Task: estimate the HSE06 hybrid DFT result for Li2AgAsSeS3 (Cm, #8) (biaxially strained by -1.2% in the (100) plane).
Answer: average volume per atom 21 A^3/atom

Task: estimate the HSE06 hybrid DFT result for KCa2BiO5 (Immm, #71).
Answer: average volume per atom 15 A^3/atom

Q: What does r2SCAN meta-GGA give for Ta5C3P2 (R-3m, #166)?
A: The average volume per atom is 13 A^3/atom.

Task: estimate the r2SCAN meta-GGA result for Si2GeO6 (C222, #21).
Answer: average volume per atom 15 A^3/atom

Q: What does rVV10 give for carbon diselenide (Cmce, #64) (P = 2 GPa)?
A: The average volume per atom is 24 A^3/atom.

Task: estimate the PET-OMat-S (machine-learned potential) result for PdGe2 (Cmce, #64).
Answer: average volume per atom 18 A^3/atom

Q: What does vdW-DF2 give for BaSbO3 (Pm-3m) (at 2 GPa)?
A: The average volume per atom is 16 A^3/atom.

Q: What does HSE06 hybrid DFT give for Ca2MgRu2 (Immm, #71)?
A: The average volume per atom is 22 A^3/atom.

As measured, C10H10Cl2HgN6O2 (P-1) at ambient pressure has a volume of 11.54 Å³/atom (298 K, diffraction).
Task: estimate the PET-OMAD-S+D3(BJ) (machine-learned potential) result for C10H10Cl2HgN6O2 (P-1) (at 1 GPa).
Answer: average volume per atom 10 A^3/atom

Q: What does vdW-DF2 give for Ga6AlBN4As4 (P1, #1) (biaxially strained by +3% in the (001) plane) (remark: doubtful: this method may have relaxed the cell to another structure than the given one)?
A: The average volume per atom is 18 A^3/atom.

Measurements on CF4 (C2/c) at ambient pressure find a volume of 13.28 Å³/atom (diffraction).
Task: estimate the r²SCAN+D4 result for alpha-tetrafluoromethane (P = 3 GPa).
Answer: average volume per atom 10 A^3/atom

Task: estimate the PET-OMat-S (machine-learned potential) result for Ga3Al5PAs7 (R3m, #160) (P = 4.5 GPa).
Answer: average volume per atom 22 A^3/atom